Simulation summary

1. Sc4Mg3Ag intermetallic (space group P4/mmm, no. 123): r2SCAN volume 22.3 Å³/atom
2. LiSr4Si4N8F (space group P4nc, no. 104): r2SCAN volume 13.3 Å³/atom
3. barium neptunium vanadium oxide (Ba3Np2VO9) (space group P-3m1, no. 164): r2SCAN volume 15.3 Å³/atom
4. lithium technetium bromide (LiTcBr6) (space group C2/m, no. 12): r²SCAN+rVV10 volume 26.7 Å³/atom
5. Sr2CaAsN (space group P4/mmm): r²SCAN+rVV10 volume 24.4 Å³/atom
6. silver copper rhodium oxide (Ag3CuRh2O6) (space group C2/m, no. 12): r²SCAN+U volume 12.4 Å³/atom
7. La2Ni2Ga3 intermetallic (space group C2/m, no. 12): r2SCAN volume 19.3 Å³/atom
8. iron zirconium fluoride (FeZrF6) (space group P-1, no. 2): r²SCAN+U volume 15.6 Å³/atom
9. Pd5AgGa3 (space group P63/mcm): r2SCAN volume 14.9 Å³/atom
10. Fe2CoGa intermetallic (space group P4/mmm, no. 123): r2SCAN volume 12.0 Å³/atom; vs observed: Fe2CoGa (Fm-3m): volume 11.99 Å³/atom (diffraction)
11. barium rhodium copper antimonide (Ba2RhCu3Sb4) (space group P-4m2, no. 115): r2SCAN volume 23.6 Å³/atom
12. potassium lead cadmium iodide (K2PbCdI6) (space group R3, no. 146): r²SCAN+rVV10 volume 42.2 Å³/atom